Calculations on a Ge-on-Al substitution in GaAlP₂ (space group P4̄m2) (1/8 substitution) with PET-OMAD-S (machine-learned potential) yield an energy of substitution of 1.03 eV. Calculations on SnS₂(110) (space group I4̄2d) (thickness t = 10.8 Å) with PBE0@PBE yield a calculated VBM–CBM gap of 3.28 eV. As measured, SnS2 (P-3m1) has a band gap of 2.2 eV (n-type). Calculations on 1H-CaAlSi(112̄0) (thickness t = 6.3 Å) with PBEsol yield a DOS within ~0.2 eV of E_F of 0.531 states/eV per atom. With rev-vdW-DF2, we obtain for a Cr-on-Mo substitution (site 3 of 3) in Mo₃VS₇Se (space group P3m1) (with 16.7% chromium) a lattice parameter along the a axis of 3.168 Å, a c lattice constant of 24.48 Å, an average bond length at the dopant site (6 nearest neighbors) of 2.324 Å and a ΔV/V (per-atom volumes) of -1.328 %. With HSEsol, we obtain for a 2D form of SnSSe (space group P6₃mc) (thickness 1 layer) (remark: doubtful) a VBM depth below vacuum of 6.86 eV. With PBE, we obtain for SrCaZrTiO₆ (space group I4̄) a ΔE_f of -3.32 eV/atom. Calculations on TaN(112̄0) (space group P6̄m2) (thickness t = 4.4 Å) with LDA yield an average nearest-neighbor distance ⟨d_NN⟩ of 2.084 Å, a height difference between the highest and lowest nuclei in the film of 2.739 Å and a minimum interatomic distance of 2.040 Å. Calculations on Li₂SnN₂(112̄0) (space group P3̄m1) (thickness t = 6.5 Å) with revPBE+D3(BJ) yield a calculated VBM–CBM gap of 0.80 eV. With HSE06@PBE, we obtain for Ga₂PAs (space group P3m1) a calculated VBM–CBM gap of 1.53 eV. In experiments on Ga2PAs (alloy, F-43m), the band gap is 2.0 eV (300 K). With PBEsol, we obtain for D022 NbPd₃(100) (thickness t = 7.8 Å) an average nearest-neighbor distance ⟨d_NN⟩ of 2.647 Å, a height difference between the highest and lowest nuclei in the film of 5.837 Å and a minimum interatomic distance of 2.629 Å. Calculations on the (100) surface of TaNbN2 (space group Imm2) (5.9 Å film) with PBE yield an average nearest-neighbor distance ⟨d_NN⟩ of 2.115 Å, a height difference between the highest and lowest nuclei in the film of 4.266 Å and a minimum interatomic distance of 2.050 Å. Calculations on Cd₃ZnSeSTe₂ (space group Cm) with PBE+D4 yield an electron effective mass of 0.07 mₑ.